BiCaTlF6 (space group P-6) by HSE06 → calculated minimum vertical gap between the valence and conduction bands 4.12 eV, theoretical density 7.06 g/cm3
MoAlSi (space group Fdd2) by r²SCAN → rigidity modulus 114.9 GPa, Young's modulus (Y) 287 GPa
GaLiSe2 (space group I-42d) by PBE → cell volume per atom 24.0 Å³ per atom; vs experimental value: GaLiSe2 (Pna21): volume 22.98 Å³/atom (diffraction)
Ir2PbSe3 (space group P21) by r2SCAN+rVV10 → ΔEf -0.26 eV/atom